| formula | space group | case | functional | remark | result | measured |
|---|---|---|---|---|---|---|
| HfFeB | P-62m | - | r2SCAN | doubtful: it includes the strain energy of another functional's geometry | enthalpy of formation -0.47 eV/atom | - |
| Se1 Te1 W1 | - | sheet | PET-OMat-S (machine-learned potential) | without LO-TO splitting | highest-frequency Γ mode without LO–TO splitting 275 cm-1 | - |
| CsCl-type MgPd | Pm-3m | - | PBE | - | V/N 16.3 Å³ per atom | volume 15.78 Å³/atom (diffraction) |
| orthorhombic K1 O6 Pb2 Sc1 | Amm2 | at p = 4 GPa | r2SCAN | doubtful | average DOS within approximately ±0.2 eV of the Fermi level 0.019 states/eV per atom | - |